{"formula": "mercuric chloride", "sg": "No. 194", "xc": "HSE06+D3", "theoretical smallest valence-to-conduction band separation at the same k-point [eV]": 4.14, "theoretical density [g cm⁻³]": 4.17, "decomposition energy (negative if stable) [meV/atom]": 230, "observed": "HgCl2 (Pnma): optical gap 4.45 eV (300 K, optical absorption edge), density 5.44 g/cm³ (293 to 298 K)"}
{"formula": "Ga2Ti6O13", "sg": "No. 12", "xc": "DFT-r2SCAN", "theoretical smallest valence-to-conduction band separation at the same k-point [eV]": 2.08}
{"formula": "LaAuO", "sg": "R-3m", "xc": "optB86b-vdW", "theoretical smallest valence-to-conduction band separation at the same k-point [eV]": 1.46}
{"formula": "CaInGaO4", "sg": "No. 62", "xc": "DFT-HSE06", "theoretical smallest valence-to-conduction band separation at the same k-point [eV]": 4.28, "theoretical density [g cm⁻³]": 6.03, "decomposition energy (negative if stable) [meV/atom]": 43}
{"formula": "downeyite (selenium dioxide)", "xc": "DFT-r2SCAN", "theoretical smallest valence-to-conduction band separation at the same k-point [eV]": 4.37}
{"formula": "SrHf(BO3)2", "sg": "No. 148", "xc": "DFT-HSE06", "theoretical smallest valence-to-conduction band separation at the same k-point [eV]": 7.19}
{"formula": "vanadium monoxide", "sg": "No. 194", "xc": "HSEsol", "theoretical smallest valence-to-conduction band separation at the same k-point [eV]": 3.38, "theoretical density [g cm⁻³]": 5.87, "decomposition energy (negative if stable) [meV/atom]": 20, "observed": "VO (Fm-3m): density 5.758 g/cm³"}
{"formula": "MgZnNiO3", "sg": "No. 156", "xc": "DFT-HSE06", "theoretical smallest valence-to-conduction band separation at the same k-point [eV]": 4.05}